SevenNet-0+D3(BJ) (machine-learned potential) predicts that orthorhombic TiHfPb2O6 in No. 25 (+1% biaxial strain in the (100) plane, other dimensions held) has an energy difference ΔE with respect to the unstrained lattice of 2.250 meV atom⁻¹ and a mean in-plane normal stress in the tension-positive convention of 2.546 GPa.
PBEsol predicts that rhombohedral ordered Ba0.75Sr0.25Si2 in No. 155 (-0.8% biaxial strain in the (11-20) plane) has an energy difference ΔE with respect to the unstrained lattice of 1.323 meV atom⁻¹ and a mean in-plane normal stress in the tension-positive convention of -1.067 GPa.
PET-MAD-S 1.6 (machine-learned potential) predicts that tetragonal ScSbGe2Te2 in No. 99 (+0.5% biaxial strain in the (001) plane) has an energy difference ΔE with respect to the unstrained lattice of 0.252 meV atom⁻¹ and a mean in-plane normal stress in the tension-positive convention of 0.328 GPa.
PBE gives rhombohedral Ni2LaBO6 in No. 155 a lattice parameter a of 4.927 angstrom, a c lattice constant of 14.78 angstrom, a mass density of 5.822 g/cm3 and an average nearest-neighbour interatomic distance of 1.766 angstrom.
GLLB-SC gives cubic RbCl (rubidium chloride) in No. 221 (remark: doubtful) a hole conductivity effective mass (directional harmonic mean) of 1.736 m_e.
PBEsol gives rhombohedral GaCdNi4Mn2 in No. 166 (on the lattice of Mn2Ni4InGa) an average DOS within approximately ±0.2 eV of the Fermi level of 0.737 states/eV per atom, a spin polarisation in the vicinity of the Fermi level of -37.11 % and a largest on-site spin moment of 3.387 Bohr magnetons.
Experiment gives BN (hexagonal layered, P63/mmc) a smallest direct gap of 6.36 eV (film, 300 K, photocurrent excitation spectroscopy). GW (G₀W₀@PBE) gives c-boron nitride (-1% biaxial strain in the (001) plane) a calculated E_g^dir of 10.98 eV.
Experiment gives InN (P63mc) a band gap of 0.69 eV. r2SCAN predicts that rock-salt indium nitride has a calculated E_g of 0.42 eV.
LDA gives rock-salt gadolinium bismuthide (+1.6% biaxial strain in the (111) plane) (remark: doubtful) an average DOS within approximately ±0.2 eV of the Fermi level of 0.162 states/eV per atom and a spin polarisation in the vicinity of the Fermi level of 15.54 %.
PBEsol gives cubic CoFeNbSi in No. 216 (+3% uniaxial strain along [110], other dimensions held) an average DOS within approximately ±0.2 eV of the Fermi level of 0.318 states/eV per atom, a mean carrier speed at the Fermi energy of 2.507 10⁵ m/s, a spin polarisation in the vicinity of the Fermi level of 85.97 %, a largest on-site spin moment of 1.096 Bohr magnetons and a uniaxial stress (tension positive) of 9.831 GPa.
PBE+D2 predicts that tetragonal Co8SiN in No. 111 (remark: doubtful: it includes the strain energy of another functional's geometry) has a ΔH_f of 0.33 eV/atom.
MACE-MPA-0 (machine-learned potential) predicts that hexagonal Cr2Mo2CN3 in No. 187 (P-6m2 order with 15% unlike pairs) has a V/N of 9.3 Å^3/atom.